Calculated properties

formula & space group & system & theory & remark & result & lab value \\
\hline
Ti2Sr2Sb2OF2 & I4/mmm & - & r2SCAN+rVV10 & - & calculated bandgap 0.00 eV & - \\
Rh2FeHf3 & P4/mmm & - & DFT (r2SCAN) & - & cell length a 3.217 Å; c-axis lattice parameter 9.657 Å; density 13.24 g/cm3; ⟨d_NN⟩ 2.759 Å; shortest Rh–neighbor distance in the first coordination shell 2.775 Å; d_max from Rh to its first coordination shell 3.239 Å & - \\
MnLiAs & P4/nmm & - & DFT (r2SCAN) & not the ground state; doubtful: it relaxed to a cell whose proportions differ from the given one's by over 8% & volume per atom 19.2 Å³ per atom & - \\
CoPt2Fe & P4/mmm & - & DFT (r2SCAN) & - & volume per atom 13.7 Å³ per atom & - \\
SnPb2Mg2Se5 & I4/mmm & at 4 GPa & hybrid DFT (HSE06) & - & calculated smallest valence-to-conduction band gap at the same k-point 0.382 eV & - \\
V3BaO8 & P21/m & - & BEEF-vdW & - & magnetization M 0.08 μB/atom & - \\
TiMo3Se2Te6 & P3m1 & - & r2SCAN+rVV10 & - & cell length a 3.532 Å; c-axis lattice parameter 27.68 Å; density 6.990 g/cm3; ⟨d_NN⟩ 2.671 Å; shortest Ti–neighbor distance in the first coordination shell 2.534 Å; d_max from Ti to its first coordination shell 2.786 Å & - \\
Hg2PdRb2Cl8 & C2/m & - & hybrid DFT (HSE06) & - & effective mass of electrons 1.72 m_0 & - \\
GaTiBr6 & R-3 & - & GAM & - & density of states within about 0.2 eV of the Fermi energy 0.359 states/eV per atom & - \\
VWS2Te2 & P-6m2 & spins ferromagnetic & DFT (LDA) & - & magnetization M 0.06 μB/atom & - \\
LaCrO3 & Imma & - & DFT-PBEsol & - & volume per atom 11.4 Å³ per atom & LaCrO3 (Pnma): volume = 11.71 Å³/atom (298 K, diffraction) \\
Zr3C2N & Immm & - & DFT-PBEsol & - & density of states within about 0.2 eV of the Fermi energy 0.210 states/eV per atom & - \\